First-principles data

Compound  Symmetry  Case  Functional  Volume per atom [A^3/atom]  expt.
Zr<sub>2.5</sub>La<sub>2.5</sub>Si<sub>4</sub>  P4<sub>1</sub>2<sub>1</sub>2  random solid solution  r²SCAN  23.0  -
Cd0.75V0.25S  P63mc  random alloy  r2SCAN+rVV10  24.0  -
GdTa<sub>0.625</sub>Nb<sub>0.375</sub>O<sub>4</sub>  C2/c  random solid solution  r²SCAN  12.7  -
Ba4In2Te2S5  P4/mbm  -  r2SCAN+rVV10  29.8  -
Y<sub>5</sub>Si<sub>2.25</sub>Sn<sub>0.75</sub>  P6<sub>3</sub>/mcm  random solid solution  r²SCAN  25.7  -
α-aluminum orthoarsenate  -  -  r²SCAN  13.8  volume = 13.61 Å³/atom (173 K, diffraction)
Zr5Pt2.25Ir0.75  P63/mcm  random alloy  r²SCAN  19.9  -
CePdAs  P6<sub>3</sub>/mmc  -  r²SCAN  21.8  -